Computed values

When substitutional chromium on the silicon site (Cr(Si)) in Ba3SiO5 (I4/mcm, no. 140) (1 out of 4) is calculated with DFT (PBEsol) (remark: doubtful), the theoretical widest gap near the Fermi level is 1.304 eV. When Cu3PSe4 (Pmn2_1, no. 31) is calculated with CAM-B3LYP, the theoretical widest gap near the Fermi level is 3.673 eV and the theoretical gap between filled and empty levels is 3.673 eV. When it is measured, the band gap is 1.4 eV (powder, 295 K, diffuse reflectance). When P substituting for O in anatase TiO2 (I41/amd) (1 in 20) is calculated with hybrid DFT (HSE06), the theoretical widest gap near the Fermi level is 1.870 eV, the theoretical gap between filled and empty levels is 1.870 eV, the net spin moment of the cell is 1 μB and the largest spin moment on one atom is 0.459 μB. In experiments on undoped TiO2 (anatase, I41/amd), the band gap is 3.23 eV. We ran DFT (r2SCAN) on substitutional fluorine on the oxygen site (F(O)) (4-fold site) in orthorhombic GdCrO3 (1 out of 24) (remark: not the ground state) and found that its theoretical widest gap near the Fermi level is 1.700 eV and its theoretical gap between filled and empty levels is 0.000 eV. As measured, undoped GdCrO3 (Pnma) has a band gap of 3.21 eV (powder, UV-Vis diffuse reflectance).